Q: What does PBE+D4 give for hexagonal La2SSe2 (P-6m2) (-1.5% biaxial strain in the (10-10) plane)?
A: The strain energy is 3.282 meV per atom and the mean in-plane normal stress in the tension-positive convention is -1.024 GPa.

Q: What does PBE give for tetragonal Ba3ZrTi2S9 (P4mm)?
A: The calculated band gap is 0.0 eV.

Q: What does PBEsol give for rhombohedral ordered LiNb0.5Ta0.5O3 (R3)?
A: The calculated min. direct gap is 4.099 eV.

Task: estimate the PBE result for tetragonal In3La (P4/mmm) (on the lattice of Li3La).
Answer: stiffness matrix element C44 18.29 GPa, Hill-averaged Poisson ratio 0.302, longitudinal sound velocity vl (polycrystalline) 3.444 km/s, aggregate shear-wave velocity VS 1.836 km/s and Debye temperature from elastic constants 203.9 K
In the lab, unstrained In3La (AuCu3 type, Pm-3m) shows a Debye temperature of 170 K (calorimetric, fit to heat capacity over 7-300 K).

Q: What does LDA give for BaSrZrNbO6 (P4mm) (+2.4% biaxial strain in the (100) plane, other dimensions held)?
A: The average DOS within approximately ±0.2 eV of the Fermi level is 0.241 states/eV per atom.

Task: estimate the PBE result for Co3Pt2Ni3 (P-4m2).
Answer: average DOS within approximately ±0.2 eV of the Fermi level 1.202 states/eV per atom, spin polarisation of the electronic states near the Fermi level -64.92 % and max. atomic spin moment ms 1.726 μ_B

Q: What does r2SCAN give for PbZn2SeTe2 (Imm2) (remark: doubtful)?
A: The effective mass of electrons is 0.27 m_0.

Q: What does HSE06@PBE give for open-framework Si (Si24) (Cmcm) (at 6 GPa) (remark: doubtful: the step to a band edge, which was taken from another method's bands, may not hold here)?
A: The calculated band gap is 1.0 eV.
In experiments on Si (Cmcm) at ambient pressure, the band gap is 1.29 eV (powder, optical absorption edge).

Task: estimate the PBE result for monoclinic Y3In4N7 (C2/m) (on the lattice of Y3Sc4N7).
Answer: effective mass of electrons 0.19 m_0

Task: estimate the LDA result for tetragonal ordered Hf0.5Ti0.5O2 (I41md) (+2.25% biaxial strain in the (001) plane, other dimensions held).
Answer: effective mass of electrons 1.19 m_0

Task: estimate the PBE result for rhombohedral ScCuF4 (R-3m).
Answer: mean atomic volume 12 A^3/atom

Task: estimate the PET-MAD-S 1.6 (machine-learned potential) result for CsPbBr2Cl (P4/mmm) (+1% biaxial strain in the (110) plane) (remark: without LO-TO splitting).
Answer: highest optical phonon frequency at Γ 113 cm-1

Q: What does B3LYP give for monoclinic ordered Ge0.625Si0.375 (Cm)?
A: The calculated band gap is 1.2 eV.

Q: What does PET-OMat-S (machine-learned potential) give for rhombohedral In2GaB2P5 (R3m)?
A: The wavenumber of the lowest-lying optical phonon at the Brillouin zone centre (negative if imaginary) is 43.97 cm-1.

Q: What does PBEsol give for stishovite (silicon dioxide)?
A: The ΔEf is -2.8 eV/atom.
Experimentally, it has a formation enthalpy of -874.4 kJ/mol (stishovite, 298 K).

Q: What does PBEsol give for Ga2BAs3 (Imm2) (-1% biaxial strain in the (010) plane)?
A: The calculated min. direct gap is 0.567 eV.

Task: estimate the PET-OMAD-S (machine-learned potential) result for trigonal Sc3C2Cl (P-3m1).
Answer: mean atomic volume 15 A^3/atom

Task: estimate the PBEsol result for GeC5 (P3m1).
Answer: harmonic average of the effective mass of holes over crystal directions 0.467 m_0

Task: estimate the LDA result for In2Ga6Se5S3 (P3m1) (+1.6% uniaxial strain along [11-20]).
Answer: harmonic average of the effective mass of holes over crystal directions 0.172 m_0

Q: What does SevenNet-0 (machine-learned potential) give for rutile stannic oxide (+1% biaxial strain in the (110) plane)?
A: The wavenumber of the lowest-lying optical phonon at the Brillouin zone centre (negative if imaginary) is 118.2 cm-1.

Task: estimate the rVV10 result for orthorhombic lead(II) telluride (Cmcm).
Answer: calculated band gap 0.6 eV
Experimentally, PbTe (Fm-3m) has a band gap of 0.29 eV (bulk).

Task: estimate the PBE result for cubic PdMnSb (F-43m) (on the lattice of NiMnSb) (remark: without LO-TO splitting).
Answer: highest optical phonon frequency at Γ 249 cm-1

Task: estimate the PW91 result for CsCl-type rubidium bromide (+0.75% uniaxial strain along [110]).
Answer: effective mass of electrons 0.31 m_0

Q: What does PBE give for IrMoO5 (Amm2)?
A: The average DOS within approximately ±0.2 eV of the Fermi level is 0.285 states/eV per atom.